Calculated properties

crystal, symmetry, case, theory, remark, result, measured
Al2PAs, Pmn21, "(100) surface, 5.9 Å film", PBEsol, -, mean distance to the nearest neighbour 2.373 Å; distance between the film's outermost nuclei 4.489 Å; shortest distance between two atoms 2.330 Å, -
LaCN₂Cl, P2₁/m, -, PBEsol, -, volume 16 Å³ per atom, volume = 15.92 Å³/atom (diffraction)
Sr2CuO4, I4/mmm, "(001) surface, 18.1 Å film", PBE+D3(BJ), doubtful, density of states within about 0.2 eV of the Fermi level 0.454 states/eV per atom, -
Hg3STe2, P3m1, "V substituting for Hg (next to 4 Te), 1 in 12", r2SCAN, -, lattice constant a 4.475 Å; lattice constant c 11.05 Å; mean distance from the doped site to its 4 nearest neighbours 2.696 Å; change in volume per atom -1.242 %, -
HfTiNbVO8, Cm, -, HSE06, -, largest spin moment on one atom 1.523 μB, -
bct Sn(100) slab, I4/mmm, 11.9 Å slab, PBEsol, -, mean distance to the nearest neighbour 3.171 Å; distance between the film's outermost nuclei 9.678 Å; shortest distance between two atoms 3.145 Å, -
antifluorite Li₂Se(110) slab, -, 4.3 Å slab, r2SCAN, -, ionization potential 5.4 eV, -
GeSi₃C₃Sn(112̄0) slab, R3m, 6.7 Å slab, MACE-MPA-0 (machine-learned potential), -, surface energy 1.0 J/m², -
Ni3Al4, C2/m, "(001) surface, 9.0 Å film", vdW-DF2, doubtful: it includes the strain energy of another functional's geometry, surface energy 1.1 J/m², -
Co-Ir-Ag-Cu compound Co₈IrAg₂Cu, Pm, -, PBE, -, net magnetic moment 1.1 μB per atom, -
InAlO3, C2/m, -, PBE, -, volume 12 Å³ per atom, -
In₂GeSiO₇, Cm, -, PBEsol, -, lattice constant a 6.599 Å; lattice constant b 8.769 Å; lattice constant c 4.848 Å, -
CdHgSTe, P2, "Bi substituting for Te (next to 2 Cd and 2 Hg), 1 in 6", PBE, doubtful, net spin moment of the cell 0.158 μB; largest spin moment on one atom 0.031 μB, -
rocksalt ZnTe, -, -, r2SCAN, -, lattice constant a 5.727 Å; density 6.824 g/cm³; mean distance to the nearest neighbour 2.863 Å; mean distance from Zn to its 6 nearest neighbours 2.863 Å, "ZnTe (cubic, F-43m): density = 5.72 g/cm³ (298 K)"
AlB2-type NbB₂(112̄0) slab, P6/mmm, 10.8 Å slab, PBEsol, -, mean distance to the nearest neighbour 1.980 Å; distance between the film's outermost nuclei 9.275 Å; shortest distance between two atoms 1.733 Å, -
rocksalt NaBr, -, -, PBE, -, lattice constant a 6.036 Å; density 3.107 g/cm³; mean distance to the nearest neighbour 3.018 Å; shortest distance between two atoms 3.018 Å, "a = 5.977 Å (NaCl structure, 299 K), density = 3.2 g/cm³ (single crystal, 293 K)"